DFT results

Formula; Symmetry; System; Theory; Remark; Calculated VBM–CBM gap [eV]; measured
Au2InSnSb2; R3m; +1.5% uniaxial strain along [0001], other dimensions held; PBE+D3(BJ); -; 0.0; -
MgSiNSb; P3m1, trigonal; under uniaxial strain of -1% in the [0001] direction; GW (G₀W₀@LDA); -; 0.8; -
ZnSn2O3; P4/nmm, tetragonal; at 2 GPa; HSEsol; doubtful: the step to a band edge, which was taken from another method's bands, may not hold here; 0.0; -
ordered HfS1.2Se0.8; P-3m1, trigonal; P-3m1 configuration, 20% heteroatomic pairs; HSE06@PBE; -; 0.9; HfS1.2Se0.8 (alloy, CdI2-type layered hexagonal, P-3m1): band gap = 1.66 eV (300 K, optical absorption)